Computed values

1. NbMnIrNi (Pmmm): DFT (r2SCAN) (remark: without LO-TO splitting) ω_max(Γ) 270 cm^-1
2. ordered Mg0.6Zn0.4O (I4/mmm), +3.6% [001]/[100] shear strain: hybrid DFT (HSE06) calculated lowest direct band-gap energy E_dir 4.782 eV
3. InZr4MgC2 (P-6m2): DFT-PBEsol density of states within about 0.2 eV of the Fermi energy 0.607 states/eV per atom
4. LuY3O8 (Cm): DFT-PBEsol (remark: doubtful) effective mass of electrons 1.29 m₀
5. In2Al2PAsSb2 (Fmm2), uniaxially strained by +1% along [100]: DFT (r2SCAN) softest optical mode frequency at q = 0 (negative if unstable) 64.16 cm^-1
6. SrSbPO6 (P312): SevenNet-0 (machine-learned potential) ΔHf -2.1 eV/atom
7. NbMoY2Si2 (P-4m2): optB88-vdW (remark: doubtful) ΔHf -0.6 eV/atom
8. Nb2V3Fe (R-3m), +3% biaxial strain in the (0001) plane, other dimensions held: DFT (r2SCAN) density of states within about 0.2 eV of the Fermi energy 0.845 states/eV per atom, strain-induced change in total energy 34.24 meV atom⁻¹, average in-plane stress (tensile positive) 11.86 GPa
9. InCuPd2 (I4/mmm): DFT-PBEsol second-order elastic constant C13 147.6 GPa, second-order elastic constant C33 200.2 GPa, second-order elastic constant C44 80.20 GPa, direction-averaged Drude plasma frequency 6.915 eV, ħω_p,ab 6.000 eV, Drude plasma frequency for light polarized along c 8.454 eV
10. CrAsS4 (C2/m): rev-vdW-DF2 magnetization M 0.4 μB per atom
11. Ga3RuCaLi (R3m), ε_biax = +1.5% in the (0001) plane: hybrid DFT (HSE06) (remark: without LO-TO splitting) ω_max(Γ) 369 cm^-1
12. AlGa3NAs3 (Pm), ε_biax = +0.5% in the (001) plane: DFT (r2SCAN) (remark: without LO-TO splitting) ω_max(Γ) 512 cm^-1
13. Al2Ag2S3Te (C2): DFT (r2SCAN) effective mass of electrons 0.23 m₀
14. GaZnMg6 (Pm-3): DFT (LDA) volume 19 A^3/atom
15. TaKF6 (Fm-3m): DFT (r2SCAN) (remark: without LO-TO splitting) ω_max(Γ) 700 cm^-1
16. RbIrS2 (R-3m): MACE-MPA-0+D3(BJ) (machine-learned potential) shear modulus (VRH average) 36.41 GPa, Young's modulus (Voigt–Reuss–Hill average) 93.33 GPa, second-order elastic constant C11 153.5 GPa, second-order elastic constant C12 42.98 GPa, second-order elastic constant C13 41.71 GPa, second-order elastic constant C33 96.65 GPa
17. Cu3SrO4 (Cmmm): DFT-PBEsol (remark: doubtful; without LO-TO splitting) ω_max(Γ) 551 cm^-1
18. ordered Ge0.5Si2.5C (Pmm2), uniaxially strained by +2.4% along [100]: HISS volume 15 A^3/atom
19. alpha-quartz SiO2 (P3221), at 1.5 GPa: HSE06+BSE exciton binding energy (lowest direct state) 1.128 eV, n(589 nm) with excitonic effects 1.618; vs observed: SiO2 (quartz, P3121) at ambient pressure: refractive index = 1.544 (at 589 nm, birefringent); SiO2 (α-quartz, P3121) at ambient pressure: exciton binding energy = 0.6 eV (single crystal, approximate, absorption edge minus first exciton peak)
20. AlAu2Zn (P4/mmm): hybrid DFT (HSE06) density of states within about 0.2 eV of the Fermi energy 0.195 states/eV per atom, ⟨vF⟩ 13.76 10⁵ m/s, shear modulus (VRH average) 23.22 GPa, Young's modulus (Voigt–Reuss–Hill average) 65.75 GPa, second-order elastic constant C11 184.1 GPa, second-order elastic constant C12 81.02 GPa
21. Bi2O2Se (I4/mmm), ε_biax = -3% in the (110) plane: DFT (r2SCAN) volume 18 A^3/atom; vs observed: unstrained Bi2O2Se (I4/mmm): volume = 18.49 Å³/atom (diffraction)
22. PdKCsI2Cl2 (P2/m): TM hole effective mass mh* harmonically averaged over directions 1.363 m₀
23. Ga2Al2P3As (P3m1): GFN1-xTB (tight binding) volume 22 A^3/atom
24. Ag5MgSr (I-4m2): hybrid DFT (HSE06) density of states within about 0.2 eV of the Fermi energy 0.362 states/eV per atom